First-principles data

hexagonal HfNbC2 (space group No. 187) / PET-OMAD-S (machine-learned potential) (remark: without LO-TO splitting) / highest optical phonon frequency at Γ: 683 1/cm
alpha-germanium monotelluride (space group No. 160), -2% (0001) biaxial strain / r²SCAN (remark: without LO-TO splitting) / highest optical phonon frequency at Γ: 170 1/cm [observed: unstrained GeTe (rhombohedral, R3m): highest zone-centre phonon 122 cm⁻¹ (A1 mode, Raman)]
tetragonal W3Re (space group No. 131) / PBEsol (remark: without LO-TO splitting) / highest optical phonon frequency at Γ: 248 1/cm
orthorhombic PtAg3 (space group No. 47) / EAM (force field) (remark: without LO-TO splitting) / highest optical phonon frequency at Γ: 190 1/cm
pyrite-type iron diselenide / PET-OMAD-S (machine-learned potential) (remark: without LO-TO splitting) / highest optical phonon frequency at Γ: 303 1/cm
hexagonal titanium diboride (space group No. 191), at the lattice parameters of ZrB2 / PBEsol (remark: without LO-TO splitting) / highest optical phonon frequency at Γ: 738 1/cm
fluorite-type PtAl2 (space group Fm-3m), at 4.5 GPa / LDA (remark: without LO-TO splitting) / highest optical phonon frequency at Γ: 319 1/cm
trigonal trimagnesium diantimonide (space group No. 164), at 3 GPa / PBEsol (remark: without LO-TO splitting) / highest optical phonon frequency at Γ: 261 1/cm
cubic Na2AuSn (space group No. 216) / PBEsol (remark: without LO-TO splitting) / highest optical phonon frequency at Γ: 202 1/cm
trigonal ordered Sc0.5In0.5N (space group No. 156) / MACE-MPA-0 (machine-learned potential) (remark: without LO-TO splitting) / highest optical phonon frequency at Γ: 509 1/cm
rhombohedral MgGeO2 (space group No. 166) / PBEsol (remark: without LO-TO splitting) / highest optical phonon frequency at Γ: 485 1/cm
ScAu2Al (space group Fm-3m) / PBEsol (remark: without LO-TO splitting) / highest optical phonon frequency at Γ: 238 1/cm
B2 AuZn (space group Pm-3m), at 10 GPa / CHGNet 0.3.0 (machine-learned potential) (remark: without LO-TO splitting) / highest optical phonon frequency at Γ: 126 1/cm
antifluorite Mg2Sn (space group Fm-3m) / PBEsol (remark: without LO-TO splitting) / highest optical phonon frequency at Γ: 216 1/cm [observed: highest zone-centre phonon 221 cm⁻¹ (antifluorite, ceramic, 300 K, Raman spectroscopy)]
tetragonal ordered NbZr0.5Ti0.5N2 (space group No. 99) / PBEsol (remark: without LO-TO splitting) / highest optical phonon frequency at Γ: 615 1/cm
trigonal TaNbC (space group No. 156) / PBEsol (remark: without LO-TO splitting) / highest optical phonon frequency at Γ: 650 1/cm
breithauptite (nickel monoantimonide) / PBEsol (remark: without LO-TO splitting) / highest optical phonon frequency at Γ: 264 1/cm
tetragonal NiRhAl2 (space group No. 123) / PBEsol (remark: without LO-TO splitting) / highest optical phonon frequency at Γ: 402 1/cm
δ-titanium dihydride, at 6 GPa / PBEsol (remark: without LO-TO splitting) / highest optical phonon frequency at Γ: 1361 1/cm
tetragonal ordered ZnS0.5Te0.5 (space group No. 115) / PBEsol (remark: without LO-TO splitting) / highest optical phonon frequency at Γ: 264 1/cm
cubic IrCuAl (space group No. 216) / LDA (remark: without LO-TO splitting) / highest optical phonon frequency at Γ: 287 1/cm
rhombohedral ordered Ga0.5Al0.5N (space group No. 160) / CHGNet 0.3.0 (machine-learned potential) (remark: without LO-TO splitting) / highest optical phonon frequency at Γ: 645 1/cm
cubic PtCu3 (space group No. 221), uniaxially strained by +2.4% along [001] / PET-OMat-S (machine-learned potential) (remark: without LO-TO splitting) / highest optical phonon frequency at Γ: 224 1/cm
tetragonal HfNbGe2 (space group No. 123) / PBEsol (remark: without LO-TO splitting) / highest optical phonon frequency at Γ: 256 1/cm